Computed values

Crystal; Space group; System; Functional; Remark; Result; experiment
Mn3Fe3O8; R-3m; -; PBE; not the ground state; E_form -1.29 eV atom⁻¹; -
AlBN₂; P-6m2, no. 187; -; PBE+D3(BJ); -; mean atomic volume 12.2 Å^3/atom; -
ordered In₀.₂₅Al₀.₇₅N; Cm, no. 8; +1.5% strain applied along the [010] axis; r2SCAN; -; "E_strained − E_unstrained 2.180 meV atom⁻¹; stress along the uniaxial loading direction (positive for tension) 4.118 GPa"; -
HfSi₅N₈; Pm, no. 6; -; PET-MAD-S 1.6 (machine-learned potential); without LO-TO splitting; highest optical phonon frequency at Γ 1116 cm⁻¹; -
InZnGaO₄; R3m, no. 160; under an applied pressure of 7.5 GPa; PBEsol; -; mean atomic volume 11.2 Å^3/atom; -
TiSiC2; P63mc; -1.6% uniaxial strain along [0001]; PBEsol; -; "cell parameter a 3.241 Å; unit cell dimension c 10.12 Å; ρ_calc 3.606 g cm⁻³; mean nearest-neighbour distance 1.910 Å; distance from carbon to the closest atom in its first coordination shell 1.871 Å; first-shell C bond distance (max.) 2.098 Å"; -
AlGa₂InO₆; R3, no. 146; -3% strain applied along the [1-100] axis; PBE; -; "E_strained − E_unstrained 7.759 meV atom⁻¹; stress along the uniaxial loading direction (positive for tension) -7.784 GPa"; -
Ni₂CoW; Pmmm, no. 47; -; rev-vdW-DF2; not the ground state; "density of states N(E) averaged over approximately EF ± 0.4 eV 1.218 states/eV per atom; maximum site-projected spin moment 0.468 μ_B"; -
MoW₂S₅Se; -; two-dimensional (2D) nanosheet, +1% uniaxial strain along the shortest lattice vector, other dimensions fixed; CHGNet 0.3.0 (machine-learned potential); -; "E_strained − E_unstrained 0.840 meV atom⁻¹; uniaxial stress (tension positive) 0.881 N/m"; -
Na₂SO₄-V; -; +3% (001) biaxial strain; r2SCAN; -; mean atomic volume 13.0 Å^3/atom; unstrained Na2SO4 (Fddd): volume 12.67 Å³/atom (diffraction)
Ge2CO6; C222; -; PBE; -; calculated smallest direct gap 3.421 eV; -
NiCo₂Ir; P4/mmm, no. 123; under an applied pressure of 4 GPa; MACE-MPA-0 (machine-learned potential); -; mean atomic volume 11.9 Å^3/atom; -